RbBi2 (Fd-3m): calculated and measured properties

Debye temperature. In the lab it is 127 K (single crystal, calorimetric, low-temperature specific heat). Calculations give 110 K with BEEF-vdW, 114 K with HSE06 hybrid DFT, 122 K with revPBE+D3, 118 K with DFT (PBEsol), 111 K with DFT (PBE), 123 K with DFT-LDA, 107 K with revPBE, 120 K with r²SCAN+rVV10, 120 K with r²SCAN+D3, 98.9 K with vdW-DF2, 115 K with optB88-vdW, 115 K with r2SCAN meta-GGA, 122 K with vdW-DF-cx and 120 K with optB86b-vdW.

Band gap. In the lab it is 0 eV (a metal, no gap). Calculations give 0.00 eV with AM05+SOC, 0.00 eV with SCAN, 0.00 eV with PBEsol+D3(BJ), 0.00 eV with DFT (PBE), 0.00 eV with DFT-LDA, 0.00 eV with r2SCAN meta-GGA, 0.00 eV with revPBE+D3(BJ), 0.00 eV with PBE+SOC, 0.00 eV with r²SCAN+rVV10, 0.00 eV with WC, 0.00 eV with DFT (PBEsol), 0.00 eV with optB88-vdW, 0.00 eV with PBE+D3 and 0.00 eV with revPBE.